First-principles data

| Crystal | Space group | Case | lab value | Theory | Remark | Volume [Å³/atom] |
|---|---|---|---|---|---|---|
| Sn3SiO8 | P3m1 | - | - | PBE | - | 26 |
| CdI2-type VCl2 | - | - | - | LDA | not the ground state | 19 |
| ZrTiO4 | Cmmm | uniaxial strain ε = +0.75% along [010] | - | rigid-ion Morse (force field) | - | 12 |
| Au4MnO4 | I-42m | - | - | PBE | - | 16 |
| MnPtPd2Ni4 | Pmmm | - | - | PBE | - | 13 |
| Ag2ClBr | Imma | +1.2% biaxial strain in the (001) plane | - | PET-MAD-S 1.6 (machine-learned potential) | - | 23 |
| Pb2SSe | P4/mmm | (001) plane strained biaxially by +2.4% | - | PET-MAD-S 1.6 (machine-learned potential) | - | 29 |
| HfRu5 | F-43m | - | - | PBE | - | 15 |
| CdF2 | P4_2/mnm | - | CdF2 (Fm-3m): volume 13.03 Å³/atom (diffraction) | PET-MAD-S 1.6+D3(BJ) (machine-learned potential) | - | 15 |
| ScAlN2 | P4/mmm | -0.8% biaxial strain in the (110) plane | - | r²SCAN | - | 10 |
| Ti2SiGe | Pmma | (100) plane strained biaxially by +3% | - | LDA | - | 17 |
| Ca3MnO4 | C2/m | (010) plane strained biaxially by -0.5% | - | PET-OMat-S+D3(BJ) (machine-learned potential) | - | 13 |
| WTa3Si2Ge2 | Pm | - | - | SevenNet-0 (machine-learned potential) | doubtful: it relaxed to a cell whose proportions differ from the given one's by over 8% | 17 |
| MgCu2-type LuAl2 | - | (001) plane strained biaxially by -0.75% | - | PET-MAD-S 1.6 (machine-learned potential) | - | 19 |
| SiSn | P-3m1 | - | - | PBEsol | - | 26 |
| Mg2GeSiN4 | Pc | uniaxial strain ε = +1.5% along [100] | - | PET-OMat-S (machine-learned potential) | - | 12 |
| SrTiO3 | P6_3/mmc | - | SrTiO3 (Pm-3m): volume 11.91 Å³/atom (diffraction) | r2SCAN+D3(BJ) | - | 12 |
| ZrMo3Fe3Sn6 | Cmm2 | - | - | PBE | - | 19 |
| Ti2VTa2C5 | R-3m | (0001) plane strained biaxially by -0.75% | - | PBEsol | - | 10 |
| Sr2RuNbO6 | P4/mmm | uniaxial strain ε = -1% along [001] | - | SevenNet-0 (machine-learned potential) | - | 13 |
| NbCu | P-6m2 | - | - | PBEsol | - | 15 |
| InAuO | Cmme | at a pressure of 3 GPa | - | PBEsol | - | 18 |
| Sb2TeSe | P3m1 | (0001) plane strained biaxially by -1% | - | PBE+D3(BJ) | - | 29 |
| Pd2AuAg | C2/m | at a pressure of 10 GPa | - | PBE | - | 16 |